formula, symmetry, case, theory, remark, result, experimental value
HfSi(111), Pnma, "outer planes as cut: Si/Hf/Si/Si at depths of 0.0/0.1/0.8/1.2 Å, axes: 6.9 × 3.8 × 5.2 Å", optB88-vdW//rev-vdW-DF2, not checked against measurements, vacuum work function 4.3 eV, -
Al, Fm-3m, "brittle cleavage along a (111) sheet of Se solutes occupying Al lattice sites, Se at the cleaved surface after relaxation, Se areal density 3.63 nm⁻², i.e. 1 per 4 in-plane primitive cells, uncharged cell, interlayer spacing 2.30 Å at the cut", r²SCAN, -, vacuum work function (of the face with Se) 4.6 eV, -
Pb, Fm-3m, "(9 -1 1) free surface, vicinal to (100), no surface reconstruction", PBEsol, not checked against measurements, vacuum work function 3.8 eV, -
Ru-doped W(110) with 0.25 ML Ru substituted in the surface layer, -, -, RPBE, the added element's arrangement is assumed, vacuum work function 4.6 eV, -
RhSi, Pnma, "(101) surface, outer planes as cut: Si/Si/Si/Rh2 at depths of 0.0/1.1/1.6/1.8 Å, axes: 5.6 × 3.1 × 6.4 Å", rev-vdW-DF2, not checked against measurements, vacuum work function 5.1 eV, -
Co, P6_3/mmc, "brittle cleavage along a (0001) sheet of Mg solutes occupying Co lattice sites, Mg at the cleaved surface after relaxation, Mg areal density 4.78 nm⁻², i.e. 1 per 4 in-plane primitive cells, uncharged cell, interlayer spacing 1.98 Å at the cut", PBEsol, -, vacuum work function (of the face with Mg) 3.9 eV, -
NiAl, Pm-3m, "(100) surface, outer planes as cut: Al/Ni/Al/Ni at depths of 0.0/1.4/2.9/4.3 Å", r²SCAN+rVV10//rev-vdW-DF2, not checked against measurements, vacuum work function 4.0 eV, "NiAl (CsCl structure (B2), Pm-3m): work function 4.81 eV ((110) face, photoemission low-energy cutoff)"
TaSi2(10-11), P6_422, outer planes as cut: Si/Si/Si/Si at depths of 0.0/0.6/0.7/1.3 Å, optB88-vdW//rev-vdW-DF2, not checked against measurements, vacuum work function 5.2 eV, TaSi2 (P6222): work function 4.71 eV (298 K)
RhAl(111), Pm-3m, outer planes as cut: Al/Rh/Al/Rh at depths of 0.0/0.9/1.7/2.6 Å, rev-vdW-DF2, not checked against measurements, vacuum work function 4.6 eV, -
Al3Ta(211), I4/mmm, "outer planes as cut: Ta/Al/Al/Al at depths of 0.0/0.4/0.8/1.3 Å, axes: 3.8 × 3.8 × 8.6 Å", RPBE//rev-vdW-DF2, not checked against measurements, vacuum work function 3.6 eV, "Al3Ta (phase not stated): work function 3 eV (1500 K, approximate)"
IrSi(201), Pnma, "outer planes as cut: Si/Si/Ir/IrSi at depths of 0.0/0.4/0.7/0.9 Å, axes: 5.6 × 3.3 × 6.3 Å", r²SCAN+rVV10//rev-vdW-DF2, not checked against measurements, vacuum work function 4.9 eV, IrSi (Pnma): work function 5.08 eV (photoemission in UHV)
Mn-doped Mo(110) with 0.25 ML Mn substituted in the surface layer, -, -, PBEsol, the added element's arrangement is assumed, vacuum work function 4.6 eV, -